Calculated properties

Calculations on cubic Sc6B2InSn in Fm-3m, No. 225 with WC (remark: doubtful: it includes the strain energy of another functional's geometry) yield an energy of mixing ΔE_mix (reference states: Sc3BSn and Sc3BIn, both in space group Pm-3m) of -6.466 meV per atom. With rMGGAC, we obtain for CsZnP in P-6m2 (remark: doubtful) an electron effective mass of 0.40 m_e. With DFT-HSE06, we obtain for orthorhombic Y4AsTe3 in Cmmm, No. 65 a computed E_gap of 0.00 eV. Calculations on tetragonal Na2MgZnAs2 in P-4m2, No. 115 with LDA+SOC yield an electron effective mass of 0.05 m_e. With DFT-r2SCAN, we obtain for LiCuSc2Se4 in I-42m (+1.8% shear strain between [100] and [001]) a computed E_gap of 1.75 eV. With DFT-HSE06, we obtain for hexagonal ScHf3Nb2 in P-62m, No. 189 (using the ScHf3Zr2 cell parameters) a DOS near E_F (about ±0.2 eV) of 0.937 states/eV per atom. Measurements on SrO2 (I4/mmm) find a volume of 13.76 Å³/atom (diffraction). Calculations on orthorhombic strontium peroxide in Cmcm, No. 63 with DFT-PBEsol yield an average volume per atom of 17.0 Å³/atom. With Stillinger-Weber (force field), we obtain for rhombohedral CdZn6Se7 in R3m, No. 160 an average volume per atom of 23.4 Å³/atom. With DFT-r2SCAN, we obtain for orthorhombic SnHfO4 in Pmmm, No. 47 (using the SnGeO4 cell parameters) (remark: without LO-TO splitting) a highest-frequency Γ mode without LO–TO splitting of 966 cm^-1. Calculations on SnGeC3Si in Cm with DFT-PBEsol yield a DOS near E_F (about ±0.4 eV) of 0.056 states/eV per atom. Calculations on trigonal LaInAlGe2 in P3m1, No. 156 with DFT-PBEsol yield a B_0 of 67 GPa. With rVV10, we obtain for tetragonal MgSnO2 in I4mm, No. 107 ((100) biaxial strain, ε = -0.5%) a strain energy E_s of 0.129 meV per atom and a ⟨σ_∥⟩ (tension positive) of -0.236 GPa. Calculations on tetragonal ordered AlP0.6As0.4 in I-4m2, No. 119 with PET-OMat-S (machine-learned potential) yield a formation energy of -0.56 eV per atom. With PBEsol+D3(BJ), we obtain for tetragonal Ag2ZnPbSe4 in I-4, No. 82 an average volume per atom of 25.5 Å³/atom. With rev-vdW-DF2, we obtain for monoclinic TeSePtS6 in Cm, No. 8 an average volume per atom of 22.1 Å³/atom. Measurements on SiO2 (hexagonal, P3121) find a band gap of 8.9 eV (direct). With PBEsol+D3, we obtain for beta-cristobalite silica in I-42d, No. 122 (remark: doubtful: it relaxed to a cell whose proportions differ from the given one's by over 8%) a computed E_gap of 6.20 eV. Calculations on hexagonal Zr4SnPN2 in P-6m2, No. 187 with r2SCAN+SOC yield a DOS near E_F (about ±0.2 eV) of 0.322 states/eV per atom. In the lab, Al2O3 (R-3c) at ambient pressure shows a volume of 8.47 Å³/atom (diffraction). With DFT-PBEsol, we obtain for hexagonal alumina in P63/mmc, No. 194 (under an applied pressure of 8 GPa) an average volume per atom of 8.8 Å³/atom. With BEEF-vdW, we obtain for Mo3Ir in Pm-3n (at 5 GPa) a DOS near E_F (about ±0.2 eV) of 1.163 states/eV per atom. With DFT-HSE06, we obtain for trigonal SrMg2P2O8 in P-3, No. 147 a formation energy of -2.90 eV per atom. With DFT-HSE06, we obtain for orthorhombic V6MoRh in Cmmm, No. 65 (remark: without LO-TO splitting) a highest-frequency Γ mode without LO–TO splitting of 328 cm^-1. In experiments on unstrained HfO2 (P21/c), the highest zone-centre phonon is 773 cm⁻¹ (Raman scattering). Calculations on cotunnite hafnium oxide (-1% [010] uniaxial strain) with DFT-r2SCAN (remark: without LO-TO splitting) yield a highest-frequency Γ mode without LO–TO splitting of 709 cm^-1. With DFT-HSE06, we obtain for Cs2FBr in R-3m a formation energy of -2.30 eV per atom. Calculations on rhombohedral BeCd3SeTe3 in R3m, No. 160 with DFT-HSE06 yield an electron effective mass of 0.15 m_e.